Crystal; Space group; Case; Method; Remark; Result; experiment
TaHgCu; P4/nmm; -; PET-OMat-S (machine-learned potential); -; E_form 0.15 eV per atom; -
MoF6; P-31m; at 2 GPa; DSH; -; computed smallest direct gap 8.949 eV; -
tetragonal silicon disulfide; I-42d; -; MS1; -; volume per atom 23.0 Å3/atom; volume = 21.34 Å³/atom (diffraction)
orthorhombic RhNiAgIn3; Amm2; (001) plane strained biaxially by +2%; DFT (r2SCAN); -; "average DOS within approximately ±0.2 eV of the Fermi level 0.417 states/eV per atom; average in-plane normal stress (+ tensile, − compressive) 3.403 GPa"; -
monoclinic YLuMg2P2O2; P2/m; -; DFT (r2SCAN); -; "density 4.873 g/cm^3; mean nearest-neighbor separation 2.315 Å; cell length a 6.904 Å; unit-cell edge length b 3.986 Å; lattice parameter c 10.32 Å; conventional-cell β 102.9 deg"; -
RuCuAl4; C2/m; -; PET-OMat-S (machine-learned potential); doubtful: it relaxed to a cell whose proportions differ from the given one's by over 8%; lowest optical phonon frequency at Γ (imaginary shown as negative) 111.9 1/cm; -
tetragonal Sn2TiO4; P4_2/mbc; -; hybrid DFT (HSE06); -; computed smallest direct gap 2.096 eV; band gap = 1.5 eV (powder, surface photovoltage spectroscopy)
Mg5Y; Cmmm; -; hybrid DFT (HSE06); doubtful: it includes the strain energy of another functional's geometry; E_form -0.06 eV per atom; -
Fe3Pd; Pmmn; -; PBEsol+DMFT; -; "max. long-lived d moment (PM state) 2.555 μB; largest instantaneous d-shell magnetic moment 2.774 μB"; -
orthorhombic C2Cl4N3P; Cmcm; under 1 GPa pressure; rVV10; -; computed smallest direct gap 3.413 eV; -
trigonal NaLiZnSe2; P3m1; -; hybrid DFT (HSE06); -; "cell length a 4.144 Å; lattice parameter c 7.107 Å; density 3.978 g/cm^3; mean nearest-neighbor separation 2.568 Å"; -
B7N3P3As; Imm2; +2.4% uniaxial strain along [001]; PET-OMAD-S+D3(BJ) (machine-learned potential); -; "total energy per atom referenced to zero strain 6.657 meV atom⁻¹; uniaxial stress (tension positive) 9.600 GPa"; -
cubic ZrNi4Sb; F-43m; +2.4% biaxial strain in (001), no Poisson relaxation; HSE03; -; computed E_g 0.00 eV; -
tetragonal ZnV2O4; I4_1/amd; (001) plane strained biaxially by +2%; SOGGA; -; "average DOS within approximately ±0.4 eV of the Fermi level 0.669 states/eV per atom; largest on-site spin moment 1.526 μB"; unstrained ZnV2O4 (I41/amd): ordered moment = 0.65 μB (for V, 1.8 K, neutron powder diffraction)
orthorhombic Ca2Nb2SnGe; Cmcm; +0.5% strain applied along the [010] axis; SevenNet-l3i5 (machine-learned potential); -; volume per atom 23.6 Å3/atom; -
monoclinic Ba2BiNbO6; C2/m; -; DFT (PBEsol); doubtful; hole effective mass m_h* harmonically averaged over directions 0.398 m_e; -
CTe2; Pbcn; -; r2SCAN+D3(BJ); doubtful; average electron effective mass 0.70 m_e; -
triclinic GaB4As3PSb; P1; -; BLYP+D3(BJ); -; hole effective mass m_h* harmonically averaged over directions 0.237 m_e; -
tetragonal BaYRe4P4; P4/mmm; under 3 GPa pressure; hybrid DFT (HSE06); -; "C33 159.1 GPa; C44 48.99 GPa; Poisson's ratio (Voigt–Reuss–Hill average) 0.358; longitudinal sound speed in the polycrystalline material 4.332 km/s; transverse wave speed c_T in a polycrystalline solid 2.038 km/s; Debye temperature from elastic wave velocities 261.0 K"; -
tetragonal Zr3W2; I4/mmm; +0.8% strain applied along the [001] axis; OFR2; -; volume per atom 19.4 Å3/atom; -
tetragonal La2CrCu3P4; P-4m2; lattice parameters set to La2CrIr3P4 values; PBEsol+DMFT; -; "max. long-lived d moment (PM state) 3.995 μB; largest instantaneous d-shell magnetic moment 4.130 μB"; -
tetragonal chromium monocarbide; I4_1/amd; -; TASK; doubtful: the cell's symmetry or starting geometry may have kept it from a lower structure; "spin polarization near E_F 39.82 %; largest on-site spin moment 1.820 μB"; -
rhombohedral silver bismuth telluride; R-3m; starting from the P-3m1 structure; RPA@r2SCAN; doubtful: it includes the strain energy of another functional's geometry; E_form -0.15 eV per atom; -
C28H26Ge2; P-1; -; rVV10; doubtful; hole effective mass m_h* harmonically averaged over directions 2.777 m_e; -
trigonal Mg2Be4Se3Te3; P3m1; -; rSCAN; -; hole effective mass m_h* harmonically averaged over directions 0.470 m_e; -
monoclinic TaTiSi3C5; Cm; +1% strain applied along the [001] axis; DFT (r2SCAN); -; "cell length a 10.48 Å; unit-cell edge length b 3.177 Å; lattice parameter c 8.074 Å; density 5.294 g/cm^3; mean nearest-neighbor separation 1.922 Å; distance from tantalum to the closest atom in its first coordination shell 2.064 Å"; -
TiNb2Mo3; Cmmm; -; PBEsol+DMFT; -; "max. long-lived d moment (PM state) 0.134 μB; largest instantaneous d-shell magnetic moment 1.767 μB; quasiparticle mass renormalisation 1.128"; -
monoclinic yttrium niobate; -; -; hybrid DFT (HSE06); -; "computed smallest direct gap 5.443 eV; hole effective mass m_h* harmonically averaged over directions 1.676 m_e"; optical gap = 4.4 eV (at an unstated temperature, from Tauc plots of transmittance, on a single crystal)
orthorhombic HfRhGa; Pnma; -; PBEsol+DMFT; -; "max. long-lived d moment (PM state) 0.044 μB; largest instantaneous d-shell magnetic moment 1.223 μB; quasiparticle mass renormalisation 1.029"; -
hexagonal Ti2GaN; P6_3/mmc; uniaxially strained by +2.25% along [0001], zero transverse strain; DFT-LDA; -; computed E_g 0.00 eV; -
monoclinic Cr2TaZrC4; P2/m; lattice parameters set to Cr2TaNbC4 values; r2SCAN+rVV10; -; "average DOS within approximately ±0.2 eV of the Fermi level 0.349 states/eV per atom; spin polarization near E_F 52.46 %; largest on-site spin moment 2.193 μB"; -
Ge2Bi2Se5; -; 2D sheet, ε_biax = -0.5% in plane; sX-LDA; -; computed E_g 0.97 eV; -